C<sub>6</sub>H<sub>8</sub>F<sub>4</sub>Hg<sub>2</sub>N<sub>2</sub> in P-1, no. 2; optB88-vdW; calculated direct band gap 2.453 eV
SrScAuSe<sub>3</sub> in P2<sub>1</sub>/m, no. 11; HSE06; calculated direct band gap 0.581 eV
Sc2GeAt2 in R-3m, -2% biaxial strain in the (0001) plane; HSE06+D3(BJ) (remark: doubtful); calculated direct band gap 1.152 eV
In<sub>3</sub>GaAl<sub>2</sub>Sb<sub>6</sub> in C222, no. 21; SCAN0; calculated direct band gap 1.347 eV
33R-SiC, +1.2% biaxial strain in the (10-10) plane; GFN1-xTB (tight binding); calculated direct band gap 3.013 eV [expt.: unstrained SiC (cubic, F-43m): smallest direct gap 6.0 eV (300 K)]
Zn<sub>2</sub>B<sub>2</sub>SiO<sub>7</sub> in P-42<sub>1</sub>m, no. 113; vdW-DF3-opt2; calculated direct band gap 3.619 eV
Cd<sub>5</sub>ZnSSe<sub>5</sub> in P3m1, no. 156; HSE06; calculated direct band gap 1.567 eV; median ħω of optical transitions 6.002 eV
WInO4 in P-3m1, -1% biaxial strain in the (10-10) plane; mBEEF; calculated direct band gap 4.318 eV
Mg<sub>4</sub>Sn<sub>3</sub>GeAs<sub>8</sub> in P1, no. 1, +2% uniaxial strain along [001], other dimensions held; LDA; calculated direct band gap 0.417 eV
Ga<sub>3</sub>BPAs<sub>2</sub>Sb in P1, no. 1; MVS; calculated direct band gap 1.133 eV
PbTaNbV<sub>2</sub>O<sub>11</sub> in R3m, no. 160, +2% biaxial strain in the (0001) plane; HSE06; calculated direct band gap 3.839 eV
C<sub>4</sub>H<sub>4</sub>Cl<sub>2</sub> in P-1, no. 2; HSE06+D3; calculated direct band gap 3.905 eV; hole effective mass m<sub>h</sub>* harmonically averaged over directions 3.343 mₑ
C<sub>6</sub>Cl<sub>4</sub>Te<sub>6</sub>Ru<sub>2</sub> in C2/m, no. 12, at 2 GPa; DD-RSH-CAM; calculated direct band gap 2.077 eV
KAg<sub>2</sub>SbCl<sub>6</sub> in R3, no. 146; HSE06; calculated direct band gap 4.298 eV
Rb<sub>2</sub>SnSb<sub>2</sub> in Ibam, no. 72; PBEsol; calculated direct band gap 0.623 eV
InSe, 2D form, +1.6% uniaxial strain along a shortest lattice vector, other dimensions held; PBE0@PBE; calculated direct band gap 2.776 eV
Fr<sub>2</sub>KScCl<sub>6</sub> in Fm-3m, no. 225, on the lattice of Fr2KAlCl6; TPSSh; calculated direct band gap 5.282 eV; median ħω of optical transitions 11.37 eV
MgZnSn<sub>2</sub>P<sub>4</sub>O<sub>16</sub> in C2/m, no. 12, +3% biaxial strain in the (001) plane; HSE06; calculated direct band gap 4.669 eV
SnMgSSe, sheet, +2.25% biaxial strain in its plane; HSE06; calculated direct band gap 2.173 eV
LiVSe<sub>2</sub> in R3m, no. 160, -0.75% biaxial strain in the (0001) plane; r²SCAN; calculated direct band gap 0.746 eV
Ba<sub>2</sub>LaTaO<sub>6</sub> in R-3, no. 148; evGW0@r²SCAN; calculated direct band gap 5.606 eV
2H-GeC, -0.75% biaxial strain in the (0001) plane; GFN1-xTB (tight binding); calculated direct band gap 3.057 eV
C<sub>5</sub>RuSe<sub>5</sub> in C2/c, no. 15; r²SCAN; calculated direct band gap 1.380 eV
rhombohedral BiFeO<sub>3</sub>, -2% biaxial strain in the (11-20) plane; WC; calculated direct band gap 0.788 eV
C<sub>8</sub>O<sub>4</sub>Te<sub>2</sub> in Pca2<sub>1</sub>, no. 29; revPBE0+SOC; calculated direct band gap 2.805 eV
C18H10Cl2 in P-1, at 6 GPa; DD-PBE0; calculated direct band gap 1.857 eV
Ti<sub>2</sub>Sn<sub>3</sub>S<sub>6</sub>Se<sub>4</sub> in P3m1, no. 156; HSE06+D3(BJ); calculated direct band gap 0.961 eV
Cs6O2ClBr in Cmmm; HSE06; calculated direct band gap 1.831 eV
Sb7O5F11 in C2, at 7.5 GPa; HSE06; calculated direct band gap 4.941 eV
FeSi-type RuGe, +1.5% uniaxial strain along [001], other dimensions held; HSE06 (remark: doubtful); calculated direct band gap 0.662 eV [expt.: unstrained RuGe (B20 cubic, P213): band gap 0.15 eV (ceramic, electrical resistivity)]
ZnSiO<sub>3</sub> in R32, no. 155, -1.5% biaxial strain in the (0001) plane; GW (G0W0 from PBE); calculated direct band gap 6.197 eV
LiZn2AlSe4 in I-4; TASK; calculated direct band gap 3.645 eV